At the LDA level, CsBe4Bi3 [No. 123] shows a density of states within about 0.2 eV of the Fermi level of 0.078 states/eV per atom. According to B1WC, CuAlS2 [No. 31] has a volume of 18.2 Å³ per atom. In experiments on CuAlS2 (I-42d), the volume is 18.38 Å³/atom (diffraction).